First-principles data

Cs1 Na2 Sb1 Se4 (space group No. 121) was studied in r2SCAN meta-GGA, where its G$_{Hill}$ equals 8.16 GPa, its E$_{Hill}$ equals 21.37 GPa, its elastic stiffness constant C$_{11}$ equals 38.49 GPa, its elastic stiffness constant C$_{12}$ equals 17.68 GPa and its elastic stiffness constant C$_{13}$ equals 11.11 GPa.
Within r2SCAN meta-GGA, lanthanum arsenate (space group No. 141) (constrained to the LaVO$_4$ lattice) is found to have a G$_{Hill}$ of 37.33 GPa, an E$_{Hill}$ of 100.5 GPa, an elastic stiffness constant C$_{11}$ of 184.7 GPa, an elastic stiffness constant C$_{12}$ of 30.87 GPa and an elastic stiffness constant C$_{13}$ of 80.14 GPa.
Within MACE-MPA-0 (machine-learned potential), Cr2Ni2AgAu3 (space group Fmmm) is found to have a G$_{Hill}$ of 48.27 GPa, an E$_{Hill}$ of 129.4 GPa, a VRH Poisson's ratio of 0.340, a longitudinal wave speed c$_L$ in a polycrystal of 4.028 km/s, a speed of sound (shear waves, polycrystal) of 1.982 km/s and a Θ$_D$ (elastic) of 265.5 K.
ordered Zn$_{0.375}$Hg$_{0.625}$S (space group No. 6) was studied in Stillinger-Weber (force field), where its G$_{Hill}$ equals 22.35 GPa, its E$_{Hill}$ equals 60.81 GPa, its VRH Poisson's ratio equals 0.360, its longitudinal wave speed c$_L$ in a polycrystal equals 3.950 km/s, its speed of sound (shear waves, polycrystal) equals 1.845 km/s and its Θ$_D$ (elastic) equals 217.4 K.
Cu3P2O8 (space group P-1) was studied in MACE-MPA-0 (machine-learned potential) (remark: not the ground state; doubtful: it relaxed to a cell whose proportions differ from the given one's by over 8%), where its G$_{Hill}$ equals 25.85 GPa, its E$_{Hill}$ equals 64.13 GPa, its VRH Poisson's ratio equals 0.241, its longitudinal wave speed c$_L$ in a polycrystal equals 4.404 km/s, its speed of sound (shear waves, polycrystal) equals 2.574 km/s and its Θ$_D$ (elastic) equals 366.6 K.
Cu6 Pt1 (space group No. 148) was studied in EAM (force field), where its G$_{Hill}$ equals 57.81 GPa, its E$_{Hill}$ equals 153.1 GPa, its elastic stiffness constant C$_{11}$ equals 245.7 GPa, its elastic stiffness constant C$_{12}$ equals 105.8 GPa, its elastic stiffness constant C$_{13}$ equals 86.23 GPa and its elastic stiffness constant C$_{33}$ equals 260.5 GPa.
Co2 Fe3 Mn2 Pt1 (space group No. 12) was studied in PET-OMat-S (machine-learned potential), where its G$_{Hill}$ equals 75.14 GPa, its E$_{Hill}$ equals 193.5 GPa, its VRH Poisson's ratio equals 0.288, its longitudinal wave speed c$_L$ in a polycrystal equals 5.084 km/s, its speed of sound (shear waves, polycrystal) equals 2.775 km/s and its Θ$_D$ (elastic) equals 396.4 K.
Cd1 S5 Sr4 (space group No. 87) was studied in PET-MAD-S 1.6 (machine-learned potential), where its G$_{Hill}$ equals 32.66 GPa, its E$_{Hill}$ equals 81.91 GPa, its elastic stiffness constant C$_{11}$ equals 108.6 GPa, its elastic stiffness constant C$_{12}$ equals 37.49 GPa, its elastic stiffness constant C$_{13}$ equals 22.09 GPa and its elastic stiffness constant C$_{33}$ equals 118.8 GPa.
When CdGeAs2 (I-42d) is measured, the shear modulus is 29.5 GPa, the Young's modulus is 76.2 GPa, the C11 is 98 GPa (single crystal), the C12 is 59.6 GPa (tetragonal, single crystal, 298 K), the C13 is 59.7 GPa (chalcopyrite, single crystal, 290 K, ultrasonic wave velocity) and the C33 is 86.6 GPa (single crystal). chalcopyrite cadmium germanium arsenide was studied in DFT (PBEsol), where its G$_{Hill}$ equals 28.99 GPa, its E$_{Hill}$ equals 75.19 GPa, its elastic stiffness constant C$_{11}$ equals 90.09 GPa, its elastic stiffness constant C$_{12}$ equals 48.49 GPa, its elastic stiffness constant C$_{13}$ equals 49.31 GPa and its elastic stiffness constant C$_{33}$ equals 81.73 GPa.
Within PET-OMat-S (machine-learned potential), Al2 Hg4 Y3 (space group No. 12) is found to have a G$_{Hill}$ of 38.39 GPa, an E$_{Hill}$ of 96.85 GPa, a VRH Poisson's ratio of 0.261, a longitudinal wave speed c$_L$ in a polycrystal of 3.658 km/s, a speed of sound (shear waves, polycrystal) of 2.080 km/s and a Θ$_D$ (elastic) of 240.8 K.
Within MACE-MPA-0+D3(BJ) (machine-learned potential), Sn6H12N3OP (space group R3m) is found to have a G$_{Hill}$ of 5.58 GPa, an E$_{Hill}$ of 14.74 GPa, an elastic stiffness constant C$_{11}$ of 23.98 GPa, an elastic stiffness constant C$_{12}$ of 10.90 GPa, an elastic stiffness constant C$_{13}$ of 8.35 GPa and an elastic stiffness constant C$_{33}$ of 20.67 GPa.
Within DFT (PBEsol), Gd1 K1 Se2 (space group No. 166) is found to have a G$_{Hill}$ of 23.65 GPa, an E$_{Hill}$ of 58.71 GPa, an elastic stiffness constant C$_{11}$ of 76.31 GPa, an elastic stiffness constant C$_{12}$ of 20.60 GPa, an elastic stiffness constant C$_{13}$ of 22.06 GPa and an elastic stiffness constant C$_{33}$ of 59.68 GPa.
Within PET-OMAD-S (machine-learned potential), Ta4 Ti1 W5 (space group No. 123) is found to have a G$_{Hill}$ of 50.15 GPa, an E$_{Hill}$ of 139.8 GPa, an elastic stiffness constant C$_{11}$ of 287.7 GPa, an elastic stiffness constant C$_{12}$ of 186.0 GPa, an elastic stiffness constant C$_{13}$ of 188.2 GPa and an elastic stiffness constant C$_{33}$ of 285.3 GPa.
As3 Ba2 Pd2 Pt2 (space group No. 119) (constrained to the Ba$_2$Pt$_2$Pd$_2$P$_3$ lattice) was studied in r2SCAN meta-GGA, where its G$_{Hill}$ equals 44.25 GPa, its E$_{Hill}$ equals 120.2 GPa, its elastic stiffness constant C$_{11}$ equals 190.3 GPa, its elastic stiffness constant C$_{12}$ equals 108.3 GPa, its elastic stiffness constant C$_{13}$ equals 114.2 GPa and its elastic stiffness constant C$_{33}$ equals 221.7 GPa.
TaNiCo2 (space group P4/mmm) was studied in PET-OMat-S (machine-learned potential), where its G$_{Hill}$ equals 115.5 GPa, its E$_{Hill}$ equals 295.1 GPa, its elastic stiffness constant C$_{11}$ equals 326.7 GPa, its elastic stiffness constant C$_{12}$ equals 151.8 GPa, its elastic stiffness constant C$_{13}$ equals 177.4 GPa and its elastic stiffness constant C$_{33}$ equals 325.6 GPa.
Within SevenNet-0 (machine-learned potential), Mg1 Os2 Ta1 (space group No. 123) (remark: doubtful: it relaxed to a cell whose proportions differ from the given one's by over 8%) is found to have a G$_{Hill}$ of 50.85 GPa, an E$_{Hill}$ of 139.1 GPa, an elastic stiffness constant C$_{11}$ of 242.5 GPa, an elastic stiffness constant C$_{12}$ of 150.0 GPa, an elastic stiffness constant C$_{13}$ of 143.7 GPa and an elastic stiffness constant C$_{33}$ of 224.0 GPa.
CsCl-type YPd was studied in DFT (PBEsol), where its G$_{Hill}$ equals 35.09 GPa, its E$_{Hill}$ equals 94.30 GPa, its VRH Poisson's ratio equals 0.344, its longitudinal wave speed c$_L$ in a polycrystal equals 4.337 km/s, its speed of sound (shear waves, polycrystal) equals 2.118 km/s and its Θ$_D$ (elastic) equals 257.9 K.
CaNbO2 (space group R-3m) was studied in PET-OMat-S (machine-learned potential), where its G$_{Hill}$ equals 88.85 GPa, its E$_{Hill}$ equals 228.0 GPa, its Γ-point frequency of the computational cell's topmost phonon branch equals 494.7 1/cm, its VRH Poisson's ratio equals 0.283, its longitudinal wave speed c$_L$ in a polycrystal equals 7.186 km/s and its speed of sound (shear waves, polycrystal) equals 3.951 km/s.
La1 S1 Sb1 Zn1 (space group No. 166) was studied in MACE-MPA-0 (machine-learned potential), where its G$_{Hill}$ equals 16.52 GPa, its E$_{Hill}$ equals 44.80 GPa, its elastic stiffness constant C$_{11}$ equals 81.68 GPa, its elastic stiffness constant C$_{12}$ equals 46.47 GPa, its elastic stiffness constant C$_{13}$ equals 32.34 GPa and its elastic stiffness constant C$_{33}$ equals 81.98 GPa.
Within PET-OMAD-S (machine-learned potential), As2 Se2 Ti1 Zr1 (space group No. 12) is found to have a G$_{Hill}$ of 62.34 GPa, an E$_{Hill}$ of 153.2 GPa, a Γ-point frequency of the computational cell's topmost phonon branch of 283.7 1/cm, a configurational energy (Imm2 ordering taken as zero) of 1.020 meV per atom, a VRH Poisson's ratio of 0.229 and a longitudinal wave speed c$_L$ in a polycrystal of 5.182 km/s.
Within PET-OMAD-S (machine-learned potential), Mg5RhAg (space group P4/mmm) is found to have a G$_{Hill}$ of 26.79 GPa, an E$_{Hill}$ of 69.35 GPa, an elastic stiffness constant C$_{11}$ of 98.35 GPa, an elastic stiffness constant C$_{12}$ of 26.35 GPa, an elastic stiffness constant C$_{13}$ of 46.50 GPa and an elastic stiffness constant C$_{33}$ of 71.34 GPa.
Within DFT (PBEsol), Bi2 Hf1 O6 Pb1 (space group No. 146) (constrained to the CaBi$_2$HfO$_6$ lattice) is found to have a G$_{Hill}$ of 20.18 GPa, an E$_{Hill}$ of 56.59 GPa, an elastic stiffness constant C$_{11}$ of 210.6 GPa, an elastic stiffness constant C$_{12}$ of 187.6 GPa and an elastic stiffness constant C$_{13}$ of 84.25 GPa.
Within PET-OMat-S (machine-learned potential), Gd1 Sb2 Y1 (space group No. 166) is found to have a G$_{Hill}$ of 30.17 GPa, an E$_{Hill}$ of 76.57 GPa, an elastic stiffness constant C$_{11}$ of 93.63 GPa, an elastic stiffness constant C$_{12}$ of 30.14 GPa, an elastic stiffness constant C$_{13}$ of 42.05 GPa and an elastic stiffness constant C$_{33}$ of 81.33 GPa.
Co5 Ni1 Pt2 (space group No. 160) was studied in EAM (force field), where its G$_{Hill}$ equals 57.21 GPa, its E$_{Hill}$ equals 155.6 GPa, its elastic stiffness constant C$_{11}$ equals 281.7 GPa, its elastic stiffness constant C$_{12}$ equals 149.7 GPa, its elastic stiffness constant C$_{13}$ equals 127.9 GPa and its elastic stiffness constant C$_{33}$ equals 293.8 GPa.
Within SevenNet-l3i5 (machine-learned potential), HfSn3S6Se2 (space group C2) is found to have a G$_{Hill}$ of 18.10 GPa, an E$_{Hill}$ of 45.90 GPa, a VRH Poisson's ratio of 0.268, a longitudinal wave speed c$_L$ in a polycrystal of 3.422 km/s, a speed of sound (shear waves, polycrystal) of 1.927 km/s and a Θ$_D$ (elastic) of 217.9 K.
Within EAM (force field), Ag8 Co1 (space group No. 139) is found to have a G$_{Hill}$ of 36.68 GPa, an E$_{Hill}$ of 99.25 GPa, an elastic stiffness constant C$_{11}$ of 171.0 GPa, an elastic stiffness constant C$_{12}$ of 64.73 GPa, an elastic stiffness constant C$_{13}$ of 99.75 GPa and an elastic stiffness constant C$_{33}$ of 141.0 GPa.
Within SevenNet-l3i5 (machine-learned potential), B1 Ir3 Sm1 (space group No. 221) is found to have a G$_{Hill}$ of 56.80 GPa, an E$_{Hill}$ of 155.7 GPa, an elastic stiffness constant C$_{11}$ of 314.5 GPa, an elastic stiffness constant C$_{12}$ of 142.8 GPa, an elastic stiffness constant C$_{44}$ of 42.83 GPa and a VRH Poisson's ratio of 0.370.
Within PET-MAD-S 1.6 (machine-learned potential), Ba1 F1 Sc1 Si1 (space group No. 129) is found to have a G$_{Hill}$ of 24.98 GPa, an E$_{Hill}$ of 63.41 GPa, an elastic stiffness constant C$_{11}$ of 100.5 GPa, an elastic stiffness constant C$_{12}$ of 22.06 GPa, an elastic stiffness constant C$_{13}$ of 31.70 GPa and an elastic stiffness constant C$_{33}$ of 53.70 GPa.
Within MACE-MPA-0 (machine-learned potential), Ir1 Nb1 Si1 (space group No. 62) (constrained to the ZrIrSi lattice) is found to have a G$_{Hill}$ of 86.49 GPa, an E$_{Hill}$ of 218.4 GPa, a VRH Poisson's ratio of 0.263, a longitudinal wave speed c$_L$ in a polycrystal of 5.036 km/s, a speed of sound (shear waves, polycrystal) of 2.857 km/s and a Θ$_D$ (elastic) of 372.5 K.
Within MACE-MPA-0 (machine-learned potential), Li6 Sr1 Zn4 (space group No. 187) is found to have a G$_{Hill}$ of 11.95 GPa, an E$_{Hill}$ of 30.62 GPa, an elastic stiffness constant C$_{11}$ of 36.88 GPa, an elastic stiffness constant C$_{12}$ of 16.76 GPa, an elastic stiffness constant C$_{13}$ of 15.80 GPa and an elastic stiffness constant C$_{33}$ of 39.73 GPa.
C1 Mn2 (space group No. 194) was studied in PET-OMat-S (machine-learned potential), where its G$_{Hill}$ equals 206.1 GPa, its E$_{Hill}$ equals 492.4 GPa, its elastic stiffness constant C$_{11}$ equals 553.9 GPa, its elastic stiffness constant C$_{12}$ equals 147.1 GPa, its elastic stiffness constant C$_{13}$ equals 102.9 GPa and its elastic stiffness constant C$_{33}$ equals 605.4 GPa.
Ag2 Ce1 In1 (space group No. 131) was studied in PET-OMat-S (machine-learned potential), where its G$_{Hill}$ equals 12.85 GPa, its E$_{Hill}$ equals 35.75 GPa, its Γ-point frequency of the computational cell's topmost phonon branch equals 129.3 1/cm, its configurational energy (Fm$\bar{3}$m ordering taken as zero) equals 207.5 meV per atom and its VRH Poisson's ratio equals 0.391.